When Ti₆Sn₂O (space group No. 225) is calculated with DFT-r2SCAN, the theoretical E_g is 0.0 eV. We ran r²SCAN+D3(BJ) on As4Se3Te3 (space group Cm) (remark: without LO-TO splitting) and found that its highest optical phonon frequency at Γ is 233 1/cm. When TiSi2-type RuAl₂ (under uniaxial strain of -0.75% in the [010] direction) is calculated with DFT-r2SCAN, the lowest zone-centre optic mode frequency (negative when imaginary) is 131.3 1/cm. We ran HSE12s on HfZrCoNi (space group No. 38) and found that its theoretical E_g is 0.0 eV. We ran DFT-PBEsol on ScAlO3 (space group R-3) (remark: without LO-TO splitting) and found that its highest optical phonon frequency at Γ is 688 1/cm. We ran DFT-r2SCAN on KNa2P (space group Pmmn) (remark: without LO-TO splitting) and found that its highest optical phonon frequency at Γ is 235 1/cm. When NaZnCdAlSe₃S (space group No. 1) is calculated with DFT-PBEsol, the incompressibility is 48 GPa. When CV₂ (space group No. 164) is calculated with DFT-HSE06, the DOS near E_F (about ±0.2 eV) is 0.330 states/eV per atom and the avg. Fermi velocity v_F is 2.839 10⁵ m/s. When Mg2HgI4 (space group R-3m) is calculated with r²SCAN+rVV10 (remark: without LO-TO splitting), the highest optical phonon frequency at Γ is 294 1/cm. When perovskite KZnF₃ (space group No. 221) is calculated with HLE17, the theoretical E_g (direct) is 7.160 eV. We ran PET-OMat-S (machine-learned potential) on LaIr₃B₂ (space group No. 191) and found that its enthalpy of formation is -0.6 eV/atom. When W3NbC4 (space group Cmm2) is calculated with rVV10, the DOS near E_F (about ±0.2 eV) is 0.392 states/eV per atom. Experimentally, VO2 (Pnma) has a = 9.39, b = 2.93, c = 4.89 Å (diffraction, on the paper's own axes). Experimentally, unstrained VO2 (paramontroseite, orthorhombic, Pnma) has a density of 4 g/cm³. When paramontroseite VO₂ (+1.2% (010) biaxial strain) is calculated with DFT-r2SCAN, the lattice constant a is 9.397 Å, the b-axis lattice constant is 2.829 Å, the unit-cell parameter c is 4.865 Å, the volumetric mass density is 4.259 g/cm³, the average nearest-neighbor distance ⟨d_NN⟩ is 1.853 Å and the shortest O–X distance (X in the first shell) is 1.847 Å. When Rb₂MgO₂ (space group No. 72) is calculated with BEEF-vdW, the average volume per atom is 20 Å3/atom. We ran DFT-r2SCAN on Hf₃Ti₂In (space group No. 65) and found that its maximum distance from Ti to its first-shell neighbors is 3.179 Å. When Pt5Al (space group P-62m) is calculated with DFT-r2SCAN, the enthalpy of formation is -0.4 eV/atom.